At the BLYP level, Cd2HgS2Se (P3m1) shows a computed bandgap of 0.27 eV.
At the LDA level, the (010) facet of Cd$_2$ZnSeTe$_2$ (Imm2, No. 44) (t$_{film}$ = 6.6 Å) shows a computed bandgap of 1.01 eV.
At the PBE+D3(BJ) level, ReW$_2$MoTe$_8$ (Pm, No. 6) shows a volume of 24.6 A^3/atom.
At the LDA level, neutral interstitial magnesium in MgGeTi2O6 (R3, no. 146) (40 atoms per supercell, pure elements as reference) (remark: doubtful: it includes the strain energy of another functional's geometry) shows a ΔE$_f$ of 0.35 eV.
At the r²SCAN+rVV10 level, the (001) facet of Pd$_3$B (Pnma, No. 62) (t$_{film}$ = 12.1 Å) (remark: doubtful: it includes the strain energy of another functional's geometry) shows a surface energy γ of 1.82 J m-2.
At the r²SCAN level, the (001) facet of Mg$_3$Zn$_2$O$_5$ (Immm, No. 71) (t$_{film}$ = 7.5 Å) shows an IP of 4.22 eV.
Measurements on SnS (Pnma) find an ionisation energy of 4.71 eV (single crystal, 300 K, XPS). According to PBE, the (010) facet of orthorhombic SnS (Pnma, No. 62) (t$_{film}$ = 6.0 Å) has an IP of 5.15 eV.
At the HSE06@PBE level, the (11-20) surface of K2Pb2PSb (P3m1) (6.7 Å film) shows a computed minimum vertical band gap of 0.801 eV.
At the PBEsol level, a neutral lithium interstitial defect in α-Sn (Fd$\bar{3}$m, No. 227) (32 atoms per supercell) shows a largest displacement of a host atom of 0.080 Å.
According to PBE, TiWGa$_6$ (C2/m, No. 12) has a lowest optical-branch frequency at the BZ center (negative for an imaginary mode) of 87.12 1/cm.
At the r²SCAN level, the (001) facet of zabuyelite (Li$_2$CO$_3$) (t$_{film}$ = 5.8 Å) shows an electron affinity χ of 0.60 eV.
According to r²SCAN, TiPtSi2 (Pmn21) has a volume of 14.4 A^3/atom.
According to BLYP, neutral nitrogen on the carbon site (site 1 of 2) in Ti$_4$C$_3$N (R$\bar{3}$m, No. 166) (32-atom cell, chemical potentials of the pure elements) (remark: doubtful: it includes the strain energy of another functional's geometry) has a ΔE$_f$ of -2.00 eV.
Experimentally, Sb2Se3 (orthorhombic, Pbnm setting, Pnma) has an ionisation energy of 5.13 eV ((100) face, XPS valence band edge and secondary electron cut-off). At the SCAN level, a free-standing 2D crystal of Sb$_2$Se$_3$ (Pnma, No. 62) (1L) shows an IP of 5.35 eV.
At the PBEsol level, the (11$\bar{2}$0) facet of CdHgS$_2$ (R3m, No. 160) (t$_{film}$ = 4.1 Å) shows an IP of 5.73 eV.
At the PBE level, the (100) facet of HfTiO$_4$ (C2/m, No. 12) (t$_{film}$ = 10.0 Å) shows an electron affinity χ of 3.96 eV.
At the LDA level, the (100) facet of TiAg (P4/nmm, No. 129) (t$_{film}$ = 8.5 Å) shows a workfunction of 3.99 eV.
At the PW91 level, a neutral nitrogen vacancy (next to 6 Ti) in Ti$_2$SnCN$_2$ (P3m1, No. 156) (24 atoms per supercell) shows a DOS near E$_F$ (about ±0.4 eV) of 0.346 states/eV per atom.
At the GFN1-xTB (tight binding) level, Sn3Si (Imm2) shows a volume of 30.7 A^3/atom.
Experimentally, GaAs (F-43m) has a band gap of 1.4 eV (zincblende). According to GW (G0W0@PBE), ZB GaAs has a computed bandgap of 0.92 eV.
At the vdW-DF2 level, a neutral nitrogen vacancy in ZrTaCN (R3m, No. 160) (28 atoms per supercell) shows a DOS near E$_F$ (about ±0.4 eV) of 0.342 states/eV per atom.
According to LDA, the (100) facet of NaAuO$_2$ (C2/m, No. 12) (t$_{film}$ = 11.9 Å) has an electron affinity χ of 5.10 eV.
At the LDA level, MgCuAg (Imma, No. 74) shows a volumetric mass density of 6.905 g cm⁻³, a mean nearest-neighbour (NN) spacing of 2.631 Å, a unit-cell parameter a of 4.890 Å, a length of lattice vector b of 5.397 Å, a cell length c of 7.134 Å and a mean Cu–neighbor distance (6 nearest neighbors) of 2.514 Å.
At the PBEsol level, rutile VO$_2$ shows a DOS near E$_F$ (about ±0.2 eV) of 0.523 states/eV per atom, a degree of spin polarisation around E$_F$ of 93.26 % and a maximum local spin moment of 1.047 μB.
According to PBEsol, the (100) facet of rutile GeO$_2$ (t$_{film}$ = 4.4 Å) has an electron affinity χ of 6.05 eV.
According to LDA, a neutral Si vacancy (site 6 of 9) in GeSi9 (R3m) (40-atom cell) has a computed HOMO-LUMO gap of 0.000 eV.
According to PBE+D3(BJ), a chlorine atom occupying a sulfur lattice site (site 5 of 5) in Mo$_4$S$_5$Se$_3$ (Pm, No. 6) (10% Cl doping) has a computed maximum bandgap in the neighbourhood of the Fermi energy of 0.573 eV and a computed HOMO-LUMO gap of 0.000 eV.
At the r²SCAN level, Pb$_3$GeSe$_4$ (I4/mmm, No. 139) (remark: doubtful: it includes the strain energy of another functional's geometry) shows a formation energy per atom of -0.50 eV/atom.
At the r²SCAN+D3(BJ) level, a free-standing 2D crystal of AlSe (C2/m, No. 12) (1L) shows an electron affinity χ of 3.37 eV.
At the r²SCAN level, a platinum atom occupying a rhodium lattice site in Ru$_4$Rh (P6$_3$/mmc, No. 194) (25% Pt doping) shows a DOS near E$_F$ (about ±0.4 eV) of 0.934 states/eV per atom.
At the r²SCAN+SOC level, TaNbC$_2$ (P4/mmm, No. 123) (remark: doubtful) shows a DOS near E$_F$ (about ±0.4 eV) of 0.322 states/eV per atom.
According to LDA, the (010) surface of TiGeSi (C2/c) (8.4 Å film) has a workfunction of 4.72 eV.